{"compound": "ScAgO3", "space_group": "Pm-3m, #221", "system": "at the lattice parameters of LaAgO3", "method": "PW91", "calculated band gap [eV]": 0.00}
{"compound": "YGaN2", "space_group": "P3m1, #156", "system": "at the lattice parameters of InGaN2", "method": "HSEsol", "calculated band gap [eV]": 2.28}
{"compound": "ScBa2BiO6", "space_group": "P4/mmm", "method": "PBE0", "remark": "doubtful: the step to a band edge, which was taken from another method's bands, may not hold here", "calculated band gap [eV]": 0.81}
{"compound": "K2PbCuBr6", "space_group": "Fm-3m, #225", "method": "r2SCAN", "calculated band gap [eV]": 0.00}
{"compound": "4H-zinc sulfide", "space_group": "P63mc, #186", "measured": "band gap 3.85 eV (4H)", "method": "PBEsol", "calculated band gap [eV]": 2.12}
{"compound": "ordered Ga0.5Al0.5N", "space_group": "P3m1, #156", "system": "uniaxially strained by +1.5% along [1-100]", "method": "PBE", "calculated band gap [eV]": 2.80}
{"compound": "Ca3Mn2O7", "space_group": "Cmcm, #63", "measured": "Ca3Mn2O7 (Cmc21): band gap 1.29 eV (polycrystal, 295 K, diffuse reflectance)", "method": "B3LYP", "calculated band gap [eV]": 2.07}
{"compound": "cesium oxide (Cs2O)", "space_group": "R-3m, #166", "system": "+1.5% shear, axes [0001] and [1-100]", "measured": "unstrained Cs2O (R-3m): band gap 2.0 eV", "method": "PBE", "calculated band gap [eV]": 0.55}
{"compound": "CoCu", "space_group": "P-6m2, #187", "system": "biaxial ε_∥ = +2.25%, (10-10) plane", "method": "LDA", "calculated band gap [eV]": 0.00}
{"compound": "W2CoPtP2", "space_group": "Pmn21, #31", "system": "biaxial ε_∥ = -0.5%, (001) plane", "method": "revPBE", "calculated band gap [eV]": 0.00}
{"compound": "ordered PbHf0.5Ti0.5O3", "space_group": "P4mm, #99", "method": "PBEsol", "calculated band gap [eV]": 2.45}
{"compound": "ordered Si0.5Ge0.5C2As4", "space_group": "P-43m, #215", "method": "HSE06", "calculated band gap [eV]": 0.00}
{"compound": "Y4Bi3Sb", "space_group": "Pm-3m, #221", "system": "+4.5% shear, axes [110] and [001]", "method": "optB88-vdW", "calculated band gap [eV]": 0.00}
{"compound": "α-magnesium bismuthide", "space_group": "P-3m1, #164", "measured": "Mg3Bi2 (amorphous): optical gap 0.15 eV (film, possibly lowered by composition fluctuations, optical measurements)", "method": "mBJ", "calculated band gap [eV]": 0.36}
{"compound": "ordered Ba0.5Ca0.5HfO3", "space_group": "I-42m, #121", "system": "at the lattice parameters of SrCaHf2O6", "method": "HSE06@PBE", "calculated band gap [eV]": 5.99}
{"compound": "MoRuN2", "space_group": "Cmc21, #36", "method": "PBEsol", "calculated band gap [eV]": 0.00}
{"compound": "zinc-blende gallium nitride", "system": "biaxially strained by +2.4% in the (001) plane, cell otherwise fixed", "measured": "unstrained GaN (zincblende, F-43m): band gap 3.3 eV (direct)", "method": "GW (G0W0 from PBE)", "calculated band gap [eV]": 2.44}
{"compound": "ordered Sn0.5Ge0.5S0.5Se0.5", "space_group": "Pm, #6", "system": "biaxially strained by +3% in the (001) plane, cell otherwise fixed", "method": "LDA", "calculated band gap [eV]": 0.95}
{"compound": "InAlN2", "space_group": "P3m1", "system": "+1% biaxial strain in the (0001) plane", "measured": "Al0.5In0.5N (alloy, wurtzite, P63mc): optical gap 2.56 eV (film, sputtered on sapphire, degenerate n-type 10^20-10^21 cm-3, Burstein-Moss shifted)", "method": "HSE06@PBE", "calculated band gap [eV]": 2.07}
{"compound": "CaFe2P2", "space_group": "I4/mmm, #139", "system": "at p = 2.5 GPa", "method": "PBEsol", "calculated band gap [eV]": 0.00}
{"compound": "Sr2TiNbO6", "space_group": "P4/mmm, #123", "system": "+2.25% shear, axes [110] and [001]", "method": "AM05", "calculated band gap [eV]": 0.00}
{"compound": "LiNbO3-type InFeO3", "space_group": "R3c, #161", "system": "biaxial ε_∥ = +1%, (11-20) plane", "method": "r2SCAN", "remark": "not the ground state", "calculated band gap [eV]": 1.09}
{"compound": "KCuO", "space_group": "I4/mmm, #139", "method": "HSEsol", "calculated band gap [eV]": 2.87}
{"compound": "ordered AlP0.8Sb0.1As0.1", "space_group": "Pm, #6", "method": "HSE03", "remark": "doubtful: the step to a band edge, which was taken from another method's bands, may not hold here", "calculated band gap [eV]": 0.93}